Simulation summary

At the r2SCAN level, hcp Cd shows a density of states within about 0.2 eV of the Fermi energy of 0.203 states/eV per atom and a mean Fermi velocity ⟨vF⟩ of 15.04 10⁵ m/s.

At the PBE level, AlInPSb (P3m1, #156) shows a density of states within about 0.2 eV of the Fermi energy of 0.079 states/eV per atom.

According to LDA, SrIr2 (Fd-3m) has a density of states within about 0.2 eV of the Fermi energy of 1.034 states/eV per atom.

At the PW91 level, V2W (Fd-3m, #227) (fixed TaV2 cell) shows a density of states within about 0.2 eV of the Fermi energy of 0.566 states/eV per atom.

At the LDA level, SnAuLi2 (F-43m, #216) (fixed Li2CuSn cell) shows a density of states within about 0.2 eV of the Fermi energy of 0.218 states/eV per atom and a mean Fermi velocity ⟨vF⟩ of 11.51 10⁵ m/s.

According to PBE, AlAgRuNb (I-4m2, #119) has a density of states within about 0.2 eV of the Fermi energy of 1.026 states/eV per atom and a mean Fermi velocity ⟨vF⟩ of 3.179 10⁵ m/s.

Measurements on unstrained W (Im-3m) find a plasma energy of 7 eV (infrared surface-wave interferometry) and a plasma energy of 6.4 eV. At the PBE level, W (Im-3m) (-3% biaxial strain in the (001) plane, other dimensions held) shows a density of states within about 0.2 eV of the Fermi energy of 0.450 states/eV per atom, a mean Fermi velocity ⟨vF⟩ of 8.554 10⁵ m/s, a strain energy of 73.41 meV per atom, a direction-averaged in-plane stress σip (positive for tension) of -25.16 GPa, an orientationally averaged unscreened plasma frequency of 8.511 eV and an unscreened plasma energy in the basal plane of 8.567 eV.

At the r2SCAN level, AlGa2Zr (Fm-3m, #225) shows a density of states within about 0.2 eV of the Fermi energy of 0.846 states/eV per atom, a mean Fermi velocity ⟨vF⟩ of 4.980 10⁵ m/s, an orientationally averaged unscreened plasma frequency of 6.308 eV and a (ρλ)_avg over directions of 7.914 10⁻¹⁶ Ω m².

At the PBEsol level, hexagonal NiSe (P63/mmc) shows a density of states within about 0.2 eV of the Fermi energy of 0.624 states/eV per atom, a mean Fermi velocity ⟨vF⟩ of 4.220 10⁵ m/s, a G_VRH of 30.57 GPa, a VRH-averaged elastic modulus E of 85.40 GPa, a single-crystal elastic constant C11 of 190.5 GPa and a single-crystal elastic constant C12 of 129.7 GPa.

According to PBE, TaMoC2 (P-6m2) has a density of states within about 0.2 eV of the Fermi energy of 0.501 states/eV per atom and a mean Fermi velocity ⟨vF⟩ of 3.718 10⁵ m/s.

According to PBEsol, CuAl2 (P-3m1) (on the lattice of NiAl2) has a density of states within about 0.2 eV of the Fermi energy of 0.259 states/eV per atom, an orientationally averaged unscreened plasma frequency of 7.658 eV, an unscreened plasma energy in the basal plane of 8.361 eV, a c-axis Drude plasma frequency of 6.008 eV, a (ρλ)_avg over directions of 9.784 10⁻¹⁶ Ω m² and an in-plane ρ0 × λ (⊥ c) of 8.626 10⁻¹⁶ Ω m².

At the LDA level, TlY (Pm-3m, #221) (fixed MgTl cell) shows a density of states within about 0.2 eV of the Fermi energy of 0.580 states/eV per atom and a mean Fermi velocity ⟨vF⟩ of 3.160 10⁵ m/s.

At the PBE level, nickeline (NiAs) shows a density of states within about 0.2 eV of the Fermi energy of 0.587 states/eV per atom and a mean Fermi velocity ⟨vF⟩ of 5.615 10⁵ m/s.

According to r2SCAN, CsCl-type MgPd (Pm-3m) has a density of states within about 0.2 eV of the Fermi energy of 0.409 states/eV per atom, an orientationally averaged unscreened plasma frequency of 7.825 eV and a (ρλ)_avg over directions of 8.033 10⁻¹⁶ Ω m².

According to PBE, NiAs-type SnPt (P63/mmc, #194) (-3.6% (0001) biaxial strain) has a density of states within about 0.2 eV of the Fermi energy of 0.420 states/eV per atom, a mean Fermi velocity ⟨vF⟩ of 8.215 10⁵ m/s, a strain energy of 41.66 meV per atom and a direction-averaged in-plane stress σip (positive for tension) of -8.660 GPa.

At the PBEsol level, TlCu2S2 (I4/mmm, #139) shows a density of states within about 0.2 eV of the Fermi energy of 0.536 states/eV per atom, a G_VRH of 21.37 GPa, a VRH-averaged elastic modulus E of 56.22 GPa, a single-crystal elastic constant C11 of 97.77 GPa, a single-crystal elastic constant C12 of 34.58 GPa and a single-crystal elastic constant C13 of 32.79 GPa.

At the PBEsol level, LaSe (Fm-3m) (on the lattice of LaS) shows a density of states within about 0.2 eV of the Fermi energy of 0.525 states/eV per atom, a mean Fermi velocity ⟨vF⟩ of 7.541 10⁵ m/s, a G_VRH of 40.99 GPa, a VRH-averaged elastic modulus E of 110.7 GPa, a single-crystal elastic constant C11 of 312.3 GPa and a single-crystal elastic constant C12 of 29.11 GPa.

At the BLYP level, Mo3Ta2 (R-3m, #166) shows a density of states within about 0.2 eV of the Fermi energy of 0.528 states/eV per atom.

As measured, TaC (Fm-3m) at ambient pressure has a plasma energy of 7.9 eV (fit to optical phase data). According to PBE, rocksalt TaC (pressure: 15 GPa) has a density of states within about 0.2 eV of the Fermi energy of 0.306 states/eV per atom, a mean Fermi velocity ⟨vF⟩ of 9.758 10⁵ m/s, an orientationally averaged unscreened plasma frequency of 8.390 eV and a (ρλ)_avg over directions of 6.875 10⁻¹⁶ Ω m².

At the PBE level, RuNi (P4/mmm, #123) shows a density of states within about 0.2 eV of the Fermi energy of 1.379 states/eV per atom and a mean Fermi velocity ⟨vF⟩ of 3.713 10⁵ m/s.

At the r2SCAN level, B2 AuZn (Pm-3m) (-0.5% uniaxial strain along [111]) shows a density of states within about 0.2 eV of the Fermi energy of 0.222 states/eV per atom, a mean Fermi velocity ⟨vF⟩ of 15.91 10⁵ m/s, an orientationally averaged unscreened plasma frequency of 9.751 eV, an unscreened plasma energy in the basal plane of 9.728 eV, a c-axis Drude plasma frequency of 9.796 eV and a (ρλ)_avg over directions of 8.124 10⁻¹⁶ Ω m².

According to PBEsol, hexagonal NbB2 (+2% (11-20) biaxial strain) has a density of states within about 0.2 eV of the Fermi energy of 0.357 states/eV per atom, a mean Fermi velocity ⟨vF⟩ of 7.920 10⁵ m/s, an orientationally averaged unscreened plasma frequency of 8.336 eV, a (ρλ)_avg over directions of 6.109 10⁻¹⁶ Ω m², a strain energy of 14.16 meV per atom and a direction-averaged in-plane stress σip (positive for tension) of 12.04 GPa.

According to r2SCAN, In2Au (Fm-3m, #225) has a density of states within about 0.2 eV of the Fermi energy of 0.333 states/eV per atom, a mean Fermi velocity ⟨vF⟩ of 11.98 10⁵ m/s, an orientationally averaged unscreened plasma frequency of 7.557 eV and a (ρλ)_avg over directions of 11.12 10⁻¹⁶ Ω m².

According to PBE, Al3Ag (P4/mmm, #123) has a density of states within about 0.2 eV of the Fermi energy of 0.366 states/eV per atom.

According to PBEsol, rhombohedral Bi (R-3m, #166) (pressure: 1 GPa) (remark: doubtful) has a density of states within about 0.2 eV of the Fermi energy of 0.065 states/eV per atom.

At the PBE level, AlCu2Ni (F-43m, #216) shows a density of states within about 0.2 eV of the Fermi energy of 0.412 states/eV per atom and a mean Fermi velocity ⟨vF⟩ of 7.970 10⁵ m/s.

According to r2SCAN, InAg2Au (P-3m1, #164) has a density of states within about 0.2 eV of the Fermi energy of 0.281 states/eV per atom, a mean Fermi velocity ⟨vF⟩ of 11.08 10⁵ m/s, a G_VRH of 14.53 GPa, a VRH-averaged elastic modulus E of 41.36 GPa, a single-crystal elastic constant C11 of 97.29 GPa and a single-crystal elastic constant C12 of 81.90 GPa.

According to r2SCAN, fluorite-type ScH2 has a density of states within about 0.2 eV of the Fermi energy of 0.223 states/eV per atom, a mean Fermi velocity ⟨vF⟩ of 5.921 10⁵ m/s, a G_VRH of 75.03 GPa, a VRH-averaged elastic modulus E of 180.5 GPa, a single-crystal elastic constant C11 of 181.2 GPa and a single-crystal elastic constant C12 of 61.18 GPa.

At the LDA level, Hf2Si (I4/mcm, #140) shows a density of states within about 0.2 eV of the Fermi energy of 0.420 states/eV per atom.

At the r2SCAN level, Rh2AgRu (P3m1, #156) (fixed RuAgCu2 cell) shows a density of states within about 0.2 eV of the Fermi energy of 1.202 states/eV per atom, a mean Fermi velocity ⟨vF⟩ of 3.366 10⁵ m/s, an orientationally averaged unscreened plasma frequency of 6.313 eV, an unscreened plasma energy in the basal plane of 6.980 eV, a c-axis Drude plasma frequency of 4.702 eV and a (ρλ)_avg over directions of 6.076 10⁻¹⁶ Ω m².

According to PBEsol, hcp Lu (under biaxial strain of +3% in the (0001) plane, other dimensions fixed) has a density of states within about 0.2 eV of the Fermi energy of 1.665 states/eV per atom, a mean Fermi velocity ⟨vF⟩ of 3.062 10⁵ m/s, an orientationally averaged unscreened plasma frequency of 4.209 eV, an unscreened plasma energy in the basal plane of 3.586 eV, a c-axis Drude plasma frequency of 5.236 eV and a (ρλ)_avg over directions of 9.894 10⁻¹⁶ Ω m².

According to WC, Cu2NbTi (Pmmm, #47) (fixed TiMoCu2 cell) has a density of states within about 0.2 eV of the Fermi energy of 0.841 states/eV per atom and a mean Fermi velocity ⟨vF⟩ of 4.202 10⁵ m/s.